HfIn3N4 [Pm-3m]; PBEsol (remark: without LO-TO splitting); highest-frequency Γ mode without LO–TO splitting 464 cm⁻¹
AgAu2Cu2 [C2/c], biaxially strained by +1.5% in the (001) plane, cell otherwise fixed; PET-OMat-S (machine-learned potential); lowest zone-center optical phonon frequency (negative if imaginary) 32.68 cm⁻¹
Nb2MoCo [P4/mmm]; PBEsol; ΔE_f -0.07 eV per atom
Cu3Ru [Cmmm]; BEEF-vdW; lowest zone-center optical phonon frequency (negative if imaginary) 77.89 cm⁻¹
BiK3O9Ta2 [P-3m1]; PBEsol; Hill shear modulus 109.5 GPa; Hill Young's modulus E_H 270.0 GPa; elastic stiffness c11 307.2 GPa; elastic stiffness c12 87.65 GPa; elastic stiffness c13 111.2 GPa
beryllia [Pm-3n], at p = 5 GPa; HSE06; calculated lowest direct bandgap 7.119 eV [experiment: BeO (wurtzite, P63mc) at ambient pressure: band gap = 10.6 eV]
Ba2ZrMnO6 [Fm-3m]; MS-B86bl (remark: not the ground state); largest on-site spin moment 2.749 μ_B
In5P3SO2 [Pmm2]; r2SCAN; ΔE_f -0.68 eV per atom